Calculated properties

A (001) film of CoNi2 (about 10 Å thick, with Si for the outermost Ni) was studied in HSE03, where its net spin moment equals 0.93 Bohr magnetons per atom.

Ti substituting for Zr (next to 4 Hf, 4 Zn and 4 Zr) in tetragonal HfZr₄Zn₃ (P4/mmm) (site fraction 1/16) was studied in DFT (PBEsol) (remark: doubtful: it relaxed to a cell whose proportions differ from the given one's by over 8%), where its density of states N(E) averaged over approximately EF ± 0.4 eV equals 0.839 states/eV per atom.

Within vdW-DF2, a (101) slab of tetragonal Sc₅Ru₄Ga (P4/mmm) (9.4-Å-thick slab) is found to have a computed VBM–CBM gap of 0.00 eV.

Within SOGGA, a neutral Ba vacancy defect in tetragonal Ba₂YbTaO₆ (I4/mmm) (30-site supercell, all Δμ = 0 relative to the elemental phases) (remark: doubtful: it includes the strain energy of another functional's geometry) is found to have a formation energy E_f of 8.85 eV.

As substituting for Si (site 1 of 3) in monoclinic ordered TiSi₀.₇₅Ge₀.₂₅ (P2/m) (dopant: As, 16.7%) was studied in r2SCAN meta-GGA, where its density of states N(E) averaged over approximately EF ± 0.4 eV equals 0.552 states/eV per atom.

Within HSE06 hybrid DFT, Hf substituting for La in tetragonal LaRuFeP₂ (I4̄m2) (site fraction 1/5) is found to have a density of states N(E) averaged over approximately EF ± 0.4 eV of 0.274 states/eV per atom.

Within PET-OMat-S (machine-learned potential), La substituting for Ca in CaRh3Sn2 (P6mm) (1 in 6) is found to have a substitution energy E_sub of -1.07 eV.

tetragonal Fe₃Co₂ (I4/mmm) was studied in HISS, where its computed VBM–CBM gap equals 0.00 eV.

Within HSE06+D3(BJ), I substituting for S (site 1 of 4) in triclinic AsTeS₂ (P1) (dopant: I, 6.25%) is found to have a computed widest band gap in the vicinity of the Fermi level of 0.839 eV and a computed energy of the lowest unoccupied state relative to the highest occupied state of 0.000 eV.

Within HSE06 hybrid DFT, orthorhombic ordered In₀.₈Al₀.₂P₀.₆Sb₀.₄ (Imm2) is found to have a mean atomic volume of 27.9 Å³/atom.

Within SG4, monoclinic CaSc₂Zn₉ (C2/m) is found to have a density of states N(E) averaged over approximately EF ± 0.4 eV of 0.581 states/eV per atom.

Within BLYP, a (001) slab of orthorhombic ZrTa₅Mo₆ (Immm) (20.4-Å-thick slab) (remark: doubtful: it includes the strain energy of another functional's geometry) is found to have an E_surf of 2.15 J m-2.

Within DFT (PBEsol), a (112̄0)-oriented slab of MnFe₂Co (thickness ≈ 7 Å) (remark: doubtful) is found to have a density of states N(E) averaged over approximately EF ± 0.2 eV of 1.259 states/eV per atom, a spin polarisation of the electronic states near the Fermi level of -2.40 % and a largest local magnetic moment (spin contribution) of 2.625 Bohr magnetons.

A neutral Y-on-La antisite in LaYO3 (P-6m2) (45-atom cell) was studied in WC, where its computed widest band gap in the vicinity of the Fermi level equals 1.796 eV and its computed energy of the lowest unoccupied state relative to the highest occupied state equals 1.796 eV.

Within r2SCAN+rVV10, a 2D slab of HfVS₂Se₂ is found to have a net spin moment of 0.18 Bohr magnetons per atom.

Within r2SCAN meta-GGA, monoclinic ordered Mg₀.₂₅Zn₀.₇₅Se₀.₂₅Te₀.₇₅ (Cm) is found to have an effective mass of electrons of 0.18 m0.

Within r2SCAN+SOC, neutral antisite Al on the Ga sublattice (site 3 of 3) in monoclinic In₂Ga₃AlSb₆ (Pm) (24-site supercell, all Δμ = 0 relative to the elemental phases) (remark: doubtful: it includes the strain energy of another functional's geometry) is found to have a formation energy E_f of -0.09 eV.

A 2D slab of hexagonal ordered InSe₀.₅S₀.₅ (P6₃mc) (2 layers thick) was studied in HISS, where its computed smallest valence-to-conduction band gap at the same k-point equals 2.424 eV.

A (112̄0) slab of rhombohedral Ga₂NAs (R3m) (5.4-Å-thick slab) was studied in DFT (PBEsol), where its E_vac − E_VBM equals 4.95 eV.

monoclinic Ga₄Al₃As₇ (C2) was studied in r2SCAN meta-GGA, where its lattice parameter a equals 12.69 Å, its unit cell dimension b equals 5.670 Å and its lattice constant c equals 8.969 Å.

Pd substituting for Ag (site 4 of 9) in trigonal Au₃Ag₉Sn₄ (P3m1) (dopant: Pd, 11.1%) was studied in WC, where its density of states N(E) averaged over approximately EF ± 0.4 eV equals 0.357 states/eV per atom.

Within HSE06 hybrid DFT, Hg substituting for Zn in tetragonal Cu₂ZnI₄ (P4̄2m) (site fraction 1/4) is found to have a computed widest band gap in the vicinity of the Fermi level of 2.247 eV and a computed energy of the lowest unoccupied state relative to the highest occupied state of 2.247 eV. As measured, Cu2ZnI4 (I-42m) has a band gap of 3.1 eV (film, optical absorption).

A (112̄0) slab of rhombohedral Ca₃La₂ (R3̄m) (5.6-Å-thick slab) was studied in r2SCAN meta-GGA, where its electron work function equals 2.80 eV.

Within DFT (PBEsol), cubic Rb₃AsS₄ (I4̄3m) is found to have an effective mass of electrons of 0.80 m0.